CoPd (space group P-6m2), uniaxial strain ε = -1.5% along [0001] by r2SCAN -> electronic density of states near the Fermi level (within about 0.2 eV) 0.909 states/eV per atom, mean Fermi speed 3.699 10⁵ m/s, spin polarization near the Fermi level -73.25 %, maximum atom-resolved spin moment 2.105 Bohr magnetons, E(ε) − E(0) 2.801 meV per atom, tension-positive uniaxial stress -4.622 GPa; vs measured: unstrained Co0.5Pd0.5 (alloy, Fm-3m): ordered moment = 1.97 μB (for Co, magnetic diffuse neutron scattering)
InBAl2As4 (space group Pm), -2.4% [100] uniaxial strain, lateral dimensions fixed by PBEsol -> hole conductivity effective mass (directional harmonic mean) 0.181 m_e
HfTi2NbSi4 (space group Pmmm), under biaxial strain of -2.4% in the (001) plane by r2SCAN -> maximum first-shell bond length around niobium 2.910 angstrom, strain along the (001) plane normal 2.394 %
Mg5Zn2O7 (space group R-3m), uniaxial strain ε = -1.5% along [11-20] by CHGNet 0.3.0 (machine-learned potential) -> E(ε) − E(0) 1.265 meV per atom, tension-positive uniaxial stress -2.796 GPa
Ga5AlSb6 (space group Cm) by PET-OMat-S+D3(BJ) (machine-learned potential) -> E_f -0.08 eV atom⁻¹
AgCuIn (space group I4mm) by r2SCAN -> E_f 0.03 eV atom⁻¹
TaNbO5 (space group Pmn21), uniaxial strain ε = -3% along [001] by PET-MAD-S 1.6 (machine-learned potential) -> atomic volume 13.8 Å³ per atom
TiS2 (space group P-3m1), under biaxial strain of +2.4% in the (0001) plane by PBE+D2 -> atomic volume 19.9 Å³ per atom; vs measured: unstrained TiS2 (P-3m1): volume = 18.96 Å³/atom (diffraction)
Li5Cr2Ni5O12 (space group C2) by r2SCAN -> magnetic moment 0.54 μB per atom
AlMoCo6 (space group P4/mmm) by PET-OMat-S (machine-learned potential) -> atomic volume 11.4 Å³ per atom
Ba2TiSnO6 (space group P4/mmm) by SCAN (remark: doubtful) -> hole conductivity effective mass (directional harmonic mean) 1.162 m_e
Nb3WMo3 (space group R3m), +3% equibiaxial strain in (0001), other strain components zero by r2SCAN -> electronic density of states near the Fermi level (within about 0.2 eV) 0.773 states/eV per atom, E(ε) − E(0) 40.24 meV per atom, avg. in-plane stress (+ = tension) 12.14 GPa
AgCrS2 (space group C2/m), under biaxial strain of +2.4% in the (001) plane by PBE -> magnetic moment 0.00 μB per atom
GeVCSn (space group P-4m2) by LDA -> calculated bandgap 0.00 eV
GaAlN2 (space group P3m1), +2% equibiaxial strain in (0001), other strain components zero by HSE06@PBE -> calculated bandgap 3.31 eV
ZrWN2 (space group P-6) by SevenNet-l3i5 (machine-learned potential) -> compression modulus 266 GPa